Calculated properties

We ran HSE06@PBE on a sheet of PbZrBr6 (+1.5% biaxial strain in its plane) and found that its calculated smallest valence-to-conduction band gap at the same k-point is 4.101 eV.
When Ba3Ti2SnO9 (Cmm2, No. 35) (under uniaxial strain of +2.4% in the [010] direction) is calculated with PBEsol, the calculated smallest valence-to-conduction band gap at the same k-point is 2.503 eV.
We ran PBE+D3(BJ) on Janus SnSSe (P3m1, No. 156) (+1% (0001) biaxial strain, out-of-plane dimension fixed) and found that its calculated smallest valence-to-conduction band gap at the same k-point is 1.038 eV.
We ran PBEsol on CuGaPCl (R3m, No. 160) (under uniaxial strain of +3% in the [0001] direction) and found that its calculated smallest valence-to-conduction band gap at the same k-point is 1.134 eV.
When Ba2OI2 (Ibam, No. 72) is calculated with vdW-DF-cx, the calculated smallest valence-to-conduction band gap at the same k-point is 3.496 eV.
When wurtzite gallium phosphide (P6_3mc, No. 186) ((10-10) plane strained biaxially by -0.8%) is calculated with PBE, the calculated smallest valence-to-conduction band gap at the same k-point is 1.219 eV. In the lab, GaP (P63mc) shows a band gap of 2.19 eV (nanostructure, film, 10 K, photoluminescence excitation).
When cadmium metastannate (CdSnO3) (R32, No. 155) is calculated with GW (G₀W₀@PBEsol), the calculated smallest valence-to-conduction band gap at the same k-point is 1.533 eV. Measurements on CdSnO3 (Pnma) find a band gap of 3.0 eV (powder).
When ordered WS1.25Se0.75 (Cm, No. 8) (Cm site ordering, fraction of unlike pairs = 35%) is calculated with HSE06@PBE, the calculated smallest valence-to-conduction band gap at the same k-point is 1.700 eV.